Calculated properties

## tetragonal Al3Cu2Pd (P4/mmm), -1.6% biaxial strain parallel to (001)
r²SCAN-L results
calculated bandgap energy: 0.00 eV

## rhombohedral Ni7Ta6 (R-3m)
DFT (PBEsol) results
K0: 238 GPa

## hexagonal Al6In2Mn (P-62c)
PBEsol+SOC results
average DOS within approximately ±0.4 eV of the Fermi level: 0.468 states/eV per atom
maximum atom-resolved spin moment: 2.886 μB
maximum absolute m_orb over all atomic sites: 0.020 μB

## bcc tantalum
r²SCAN+SOC results
average DOS within approximately ±0.2 eV of the Fermi level: 1.312 states/eV per atom
average Fermi velocity: 5.907 10⁵ m/s

## monoclinic BCdH5 (C2/c), -0.5% biaxial strain parallel to (001)
SOGGA results
directionally averaged hole effective mass (harmonic mean): 0.811 mₑ
strain energy per atom: 0.124 meV per atom
average in-plane normal stress (+ tensile, − compressive): -0.180 GPa

## monoclinic AsGaIn5N5 (Cm), +2% biaxial strain parallel to (001)
GFN1-xTB (tight binding) results
strain energy per atom: 4.351 meV per atom
average in-plane normal stress (+ tensile, − compressive): 1.954 GPa

## monoclinic O12Rh2Y5 (C2/m)
DFT (PBEsol) results
cell volume per atom: 12.9 Å^3/atom

## tetragonal Au2Sn2Y (P4/nmm)
MS0 results
remark: doubtful: it includes the strain energy of another functional's geometry
formation energy per atom: -0.64 eV per atom

## tetragonal AlFe3GeSi (P4/nmm)
r2SCAN meta-GGA results
cell volume per atom: 11.0 Å^3/atom

## tetragonal Al3GaLa2Pd4 (P-4m2), -2.4% [001] uniaxial strain
r2SCAN meta-GGA results
remark: doubtful
strain energy per atom: 1.427 meV per atom

## hexagonal Cr2GeN (P6_3/mmc)
MACE-MPA-0 (machine-learned potential) results
Voigt–Reuss–Hill shear modulus: 66.50 GPa
Hill Young's modulus EH: 170.0 GPa
C11: 205.4 GPa
C12: 61.45 GPa
C13: 72.70 GPa
C33: 364.9 GPa

## wurtzite zinc telluride (P6_3mc), -3% biaxial strain parallel to (11-20)
r2SCAN meta-GGA results
CBM effective mass: 0.20 mₑ
experiment: unstrained ZnTe (F-43m): electron mass 0.124 m_e (conduction band edge)

## ScOs2Ge2 (I4/mmm)
MACE-MPA-0 (machine-learned potential) results
remark: without LO-TO splitting
maximum zone-center phonon frequency (no LO-TO splitting): 291 cm⁻¹

## hexagonal Cu2GaInO4 (P-6m2)
AM05 results
cell volume per atom: 12.4 Å^3/atom

## fergusonite LuNbO4 (C2/c), +2% uniaxial strain along [010]
MACE-MPA-0+D3(BJ) (machine-learned potential) results
strain energy per atom: 2.785 meV per atom
σ_uniaxial (tensile > 0): 3.660 GPa

## monoclinic F3In2P3Sc2 (C2)
r2SCAN meta-GGA results
directionally averaged hole effective mass (harmonic mean): 1.329 mₑ

## rhombohedral Hg7S2Te5 (R3m)
r2SCAN meta-GGA results
a: 4.528 Å
lattice parameter c: 77.58 Å
mass density: 7.616 g/cm^3
⟨dNN⟩: 2.727 Å
shortest S–neighbor distance in the first coordination shell: 2.560 Å
largest S–ligand distance in the first coordination shell: 2.701 Å

## orthorhombic AlCo3Cu2 (Amm2)
HSE06 hybrid DFT results
remark: doubtful: it includes the strain energy of another functional's geometry
formation energy per atom: -0.09 eV per atom

## tetragonal BrCs2F6Fe (I4/mmm), AFM, alternating (001) planes
LDA+U results
remark: doubtful: the cells may differ in a second way, such as a distortion that only some of them made, so their differences needn't come from the stated change
cell volume per atom: 17.7 Å^3/atom

## rhombohedral Ba2Ge6MgN6O6 (R-3)
LMBJ results
calculated bandgap energy: 4.35 eV

## Zn4S2SeTe (C2)
HSE06 hybrid DFT results
calculated bandgap energy: 2.50 eV

## Li2TlCl5 (I4mm)
DFT (PBEsol) results
remark: doubtful: two programs disagree under PBEsol
cell volume per atom: 36.0 Å^3/atom

## tetragonal Fe2Mn5Ni3 (P4/mmm)
HSE06 hybrid DFT results
average DOS within approximately ±0.2 eV of the Fermi level: 0.203 states/eV per atom
spin polarisation of the electronic states near the Fermi level: 99.97 %
maximum atom-resolved spin moment: 3.938 μB

## cubic trimanganese silicide (Pm-3m), in the unit cell of Mn3Ge
DFT-LDA results
average DOS within approximately ±0.2 eV of the Fermi level: 1.111 states/eV per atom
average Fermi velocity: 2.074 10⁵ m/s
spin polarisation of the electronic states near the Fermi level: 58.44 %
maximum atom-resolved spin moment: 1.485 μB
experiment: unstrained Mn3Si (Fm-3m): ordered moment 0.19 μB (single crystal, for Mn, single-crystal neutron diffraction)

## tetragonal AlFe2GaIr4 (P4/mmm)
HSE06 hybrid DFT results
average DOS within approximately ±0.2 eV of the Fermi level: 0.189 states/eV per atom
spin polarisation of the electronic states near the Fermi level: -11.63 %
maximum atom-resolved spin moment: 3.705 μB

## trigonal C4Ge2Si3Sn3 (P3m1)
r²SCAN+rVV10 results
a: 3.359 Å
lattice parameter c: 20.53 Å
mass density: 5.244 g/cm^3
⟨dNN⟩: 2.065 Å
shortest Sn–neighbor distance in the first coordination shell: 2.087 Å
largest Sn–ligand distance in the first coordination shell: 2.263 Å

## WTa2Mo2C5 (R3m)
PET-OMAD-S (machine-learned potential) results
cell volume per atom: 10.5 Å^3/atom

## rhombohedral Hf2Se10TiZr2 (R3m)
MACE-MPA-0 (machine-learned potential) results
remark: without LO-TO splitting
maximum zone-center phonon frequency (no LO-TO splitting): 225 cm⁻¹

## tetragonal Co2Fe3Mn3Ni2 (P4mm)
PET-OMat-S (machine-learned potential) results
cell volume per atom: 11.0 Å^3/atom

## MgHg3S4 (P-43m)
DFT (PBEsol) results
cell volume per atom: 24.7 Å^3/atom

## rhombohedral AuCa2P (R3m)
WC results
minimum optical phonon frequency ω_min at the Γ point (imaginary modes negative): 80.85 cm⁻¹

## tetragonal Ca3O6Sc2 (I4/mmm)
r2SCAN meta-GGA results
CBM effective mass: 1.50 mₑ